First-principles data

When ordered WSe1.25Te0.75 (P3m1, no. 156) is calculated with PBE+D3(BJ), the bulk modulus is 55 GPa.
We ran rev-vdW-DF2 on a 2D form of hexagonal gallium(II) telluride (P6_3/mmc, no. 194) (3-layer-thick film) and found that its calculated smallest direct gap is 0.967 eV. When GaTe (P63/mmc) is measured, the smallest direct gap is 1.45 eV (film, optical transmission).
We ran DFT (PBE) on FePd (R-3m) and found that its volume is 13.9 Å³/atom.
We ran revTPSS on a 2D form of ordered GeS0.25Te0.25Se0.5 (remark: doubtful: it includes the strain energy of another functional's geometry) and found that its energy of formation is -0.15 eV/atom.